Task: estimate the PBEsol+D3(BJ) result for the (10-10) surface of SrTe [P63/mmc] (11.9 Å film).
Answer: electron affinity 3.30 eV
Measurements on SrTe (Fm-3m) find an electron affinity of 2.4 eV (temperature dependence of conductivity and thermionic emission).

Task: estimate the DFT-PBEsol result for an isolated sheet of Pt3SeS5 (remark: doubtful).
Answer: electron affinity 4.40 eV

Task: estimate the hybrid DFT (HSE06) result for lead metastannate(11-20) surface [R-3] (8.2 Å slab).
Answer: electron affinity 2.80 eV

Task: estimate the N12-SX result for an isolated sheet of Bi2S2Se [R-3m] (1 monolayer).
Answer: electron affinity 4.93 eV

Q: What does DFT-PBEsol give for CsHgBrI2(010) surface [P21/m] (10.1 Å slab)?
A: The electron affinity is 3.84 eV.

Task: estimate the DFT (r2SCAN) result for the (001) surface of Ba2PN3 [P-1] (6.3 Å film).
Answer: electron affinity 0.57 eV

Task: estimate the DFT-PBEsol result for In3BiSe(010) surface [P21/m] (8.9 Å slab).
Answer: electron affinity 4.12 eV

Task: estimate the hybrid DFT (HSE06) result for HgBi2(11-20) surface [P-3m1] (9.0 Å slab).
Answer: electron affinity 3.53 eV

Task: estimate the BEEF-vdW result for ScBiSe3(100) surface [P21/m] (13.0 Å slab).
Answer: electron affinity 5.43 eV

Task: estimate the DFT (r2SCAN) result for the (100) surface of Ag2GeS2Te [Imm2] (8.3 Å film).
Answer: electron affinity 4.34 eV

Task: estimate the DFT (r2SCAN) result for a sheet of WMo2Se4Te2 (remark: doubtful).
Answer: electron affinity 4.19 eV

Task: estimate the HSE12 result for Eu2CN2Cl2(100) surface [C2/m] (9.4 Å slab).
Answer: electron affinity 0.98 eV

Q: What does r2SCAN+D3(BJ) give for a sheet of SnPt3S8 [P2/m] (1 layer)?
A: The electron affinity is 4.76 eV.

Q: What does DFT (r2SCAN) give for ScBiO3(001) surface [P21/c] (11.3 Å slab)?
A: The electron affinity is 2.29 eV.

Task: estimate the DFT (LDA) result for a film with its surfaces parallel to the (001) planes of BiAlO3 (thickness: approx. 10 Å, indexing: ordered cell).
Answer: electron affinity 4.25 eV

Task: estimate the DFT (r2SCAN) result for the (10-10) surface of Na2ThF6 [P321] (20.7 Å film).
Answer: electron affinity 1.04 eV

Task: estimate the HSE03 result for the (100) surface of CuSbSe [Pmn21] (3.8 Å film) (remark: doubtful: this k-mesh is coarse for a metal).
Answer: electron affinity 4.30 eV

Q: What does TASK give for ordered CdSe0.5Te0.5(110) surface [I-42d] (8.9 Å slab)?
A: The electron affinity is 3.24 eV.

Task: estimate the DFT (r2SCAN) result for Ga2AlAsTe3(010) surface [Cm] (4.1 Å slab).
Answer: electron affinity 3.61 eV

Q: What does DFT (LDA) give for an isolated sheet of chromium thiochloride [P3m1] (2-layer-thick film) (remark: doubtful)?
A: The electron affinity is 5.66 eV.

Task: estimate the DFT (r2SCAN) result for gallium(III) antimonide(001) surface [P42/mnm] (8.7 Å slab).
Answer: electron affinity 4.12 eV
Experiment gives GaSb (zincblende, F-43m) an electron affinity of 4.03 eV (298 K).

Q: What does SCAN+rVV10 give for Cs2CeI6(111) surface [Fm-3m] (20.3 Å slab)?
A: The electron affinity is 5.08 eV.

Task: estimate the rev-vdW-DF2 result for a sheet of PH4Br [P4/nmm] (1 layer).
Answer: electron affinity 2.33 eV

Task: estimate the DFT (r2SCAN) result for a film with its surfaces parallel to the (11-20) planes of MgTi3O6 (≈8-Å-thick layer with the outermost O substituted by N, indices in the ordered crystal's lattice basis).
Answer: electron affinity 4.98 eV

Task: estimate the SCAN+rVV10 result for neutral S on the Se site in a sheet of Hf3S3Se2Te (36-atom simulation cell).
Answer: electron affinity 4.89 eV

Q: What does HSE12 give for SrO3(100) surface [Aea2] (11.7 Å slab)?
A: The electron affinity is 0.71 eV.

Q: What does r2SCAN+rVV10 give for a neutral Se monovacancy in a sheet of mercury(II) selenide (32-atom simulation cell) (remark: doubtful)?
A: The electron affinity is 4.22 eV.

Task: estimate the DFT (LDA) result for stannite Cu2HgSiTe4(100) surface [I-42m] (6.1 Å slab).
Answer: electron affinity 4.16 eV

Task: estimate the DFT (LDA) result for ordered Cd0.8Zn0.2Se0.2Te0.8(11-20) surface [R3m] (4.5 Å slab).
Answer: electron affinity 3.57 eV

Task: estimate the r2SCAN+rVV10 result for the (110) surface of Fe2Nb2O7 [C2/m] (10.0 Å film).
Answer: electron affinity 4.20 eV

Task: estimate the DFT-PBEsol result for rhombohedral perovskite barium cerium oxide(11-20) surface (9.4 Å slab).
Answer: electron affinity 2.92 eV

Q: What does rVV10 give for an isolated sheet of SbBO3 [P-1] (1 monolayer)?
A: The electron affinity is 2.66 eV.